DFT results

SiGe in Cm, +0.8% biaxial strain parallel to (001) by DFT (PBE) => cell volume per atom 22.4 Å3/atom
Ge4SSe3 in Pm, at 1 GPa by rev-vdW-DF2 => cell volume per atom 22.1 Å3/atom
TiO2 (titanium(IV) oxide) in Pca21, under 7.5 GPa by CHGNet 0.3.0 (machine-learned potential) (remark: doubtful: this method may have relaxed the cell to another structure than the given one) => cell volume per atom 10.1 Å3/atom [lab value: TiO2 (P42/mnm) at ambient pressure: volume = 10.38 Å³/atom (diffraction)]
ZrHf3O8 in C222 by MACE-MPA-0 (machine-learned potential) => cell volume per atom 14.4 Å3/atom